DFT results

formula  symmetry  case  functional  remark  result  experiment
BaZnAsF  P4/nmm, #129  -  r²SCAN+rVV10  -  B0 58 GPa  bulk modulus = 56 GPa (powder, synchrotron XRD in a diamond anvil cell to 17.5 GPa)
Li2Sn2S3  C2/m, #12  -  r²SCAN+rVV10  -  E_form -0.85 eV atom⁻¹  -
AgBiF4  P4/mmm, #123  -  r²SCAN+rVV10  -  average volume per atom 14.9 Å3/atom  -
Zr36Be  P-3m1, #164  treated as non-magnetic  r²SCAN  -  E_form 0.05 eV atom⁻¹  -
KAg7Mg16Al8Te32  I-42m, #121  -  HSEsol  -  average volume per atom 31.9 Å3/atom  -
HfTiNbC3  Imm2  -  r²SCAN  -  B0 273 GPa  -
germanium(IV) selenide (GeSe2)  Fdd2, #43  Sc atom occupying a Ge lattice site  r²SCAN+rVV10, against HSE06's band edges  -  acceptor ionization energy ΔEA from the valence band edge 0.81 eV; deepest defect level measured from the nearest band edge 0.81 eV; defect luminescence band maximum 1.29 eV; classical barrier for nonradiative carrier capture 1.10 eV  -
SrBe2P2  I4/mmm, #139  -  HSE  -  E_form -0.81 eV atom⁻¹  -
Y4CoCu3  Pm, #6  -  r²SCAN  -  mean energy for a set of vacant lattice sites 1.52 eV  -
Y2CoAl8  P4/mmm, #123  -  r²SCAN  -  rms group velocity of electrons at the Fermi energy 6.95 10⁵ m/s; a-axis plasma energy ħω_p 5.16 eV; plasma frequency along the b axis 5.16 eV; plasma frequency along the c axis 2.74 eV  -
Ag2MgO4  I41/amd  (101) surface  r²SCAN+U+rVV10  -  surface energy 1.14 J/m2  -
Cu2As2O7  C2/m  (110) surface  RPBE  on (110), next to Cu and O  dissociative adsorption barrier of gas-phase H2 (RPBE) 0.66 eV; H2 dissociation TS energy (RPBE) 0.66 eV; DFT-RPBE energy of side-by-side H2 dissociation products 0.17 eV  -
epsilon-tricobalt nitride  -  dilute limit of Rh doping  r²SCAN  -  solution energy of Rh 0.28 eV; enthalpy of dissolution per Rh atom at saturation 0.35 eV; Rh-induced volume change per dopant atom 4.5 Å^3  -
copper dioxide (CuO2)  P42/mnm, #136  -  r²SCAN  -  D_calc 5.71 g/cm³; cohesive energy 3.38 eV atom⁻¹; D(EF) 0.602 per eV per atom  -
ZrTi2S  P42/n, #86  -  r²SCAN  -  E_form -0.88 eV atom⁻¹  -
Sr3RhZn3  C2/m, #12  -  r²SCAN+rVV10  -  E_form -0.28 eV atom⁻¹  -
Ag2HgSnTe3S  Cm  (010) surface  r²SCAN  on (010), C next to Ag, H to Te  EFS(CH4 dissociation, adjacent fragments, r²SCAN) 1.72 eV  -
CaAl5  P6/mmm, #191  -  r²SCAN  -  rms group velocity of electrons at the Fermi energy 9.40 10⁵ m/s; a-axis plasma energy ħω_p 6.03 eV; plasma frequency along the b axis 6.03 eV; plasma frequency along the c axis 7.59 eV  -
wurtzite AlN  P63mc  -  DD-RSH-CAM  -  calculated difference between the lowest direct and fundamental band gaps (E_dir − Eg) in DD-RSH-CAM 0.00 eV  -
Zr2Nb2Rh  I4/mmm, #139  (001) surface plane  r²SCAN  -  r²SCAN ΔE_ads(H) -0.66 eV; OH adsorption energy (r2SCAN) -1.366 eV; ΔE(H*) − ΔE(OH*) computed with r2SCAN 0.71 eV  -
BaAg2SiS4  I222, #23  -  r²SCAN  -  magnetization M 0.00 μB per atom  -
In3CrO6  Ia-3, #206  -  r²SCAN+U+rVV10  -  B0 184 GPa  -
Ca4Ti4O11  P1, #1  (-111) surface plane  r²SCAN+rVV10  -  surface energy 1.38 J/m2  -
SrZrP2  R-3m, #166  -  r²SCAN+rVV10  -  magnetization M 0.00 μB per atom  -
HfGe2O6  P42/mnm  (101) surface  the study of adsorption in HSE06+D4 (starting from r²SCAN's structures)  -  E_ads of H2O (HSE06+D4) -0.77 eV  -
ThWB4  Cmmm, #65  (131) surface plane  r²SCAN+rVV10  -  workfunction 3.81 eV  -
rhombohedral lanthanum aluminium oxide  -  -  r²SCAN  -  E_form -3.63 eV atom⁻¹  formation enthalpy = -1801.6 kJ/mol, or -3.7345 eV/atom (perovskite, 298 K)
Mn2Ir  Cmcm  (131) surface  r²SCAN  -  r2SCAN molecular adsorption energy of H2O -0.55 eV  -
chalcopyrite silver indium disulfide  -  -  r²SCAN  -  magnetization M 0.00 μB per atom  -
Sc4TeSe3  Pmmm  -  r²SCAN  -  magnetization M 0.00 μB per atom  -
Ca3Ga2P4  C2/c  -  the study of doping limits (r²SCAN, against HSE06's band edges)  -  n-type doping limit below the CBM 0.282 eV; p-type doping limit relative to the valence band maximum -0.37 eV  -
Hf6Al2N  Fm-3m, #225  -  GGA-PBEsol  -  elastic shear modulus 53 GPa; tensile modulus 140 GPa  -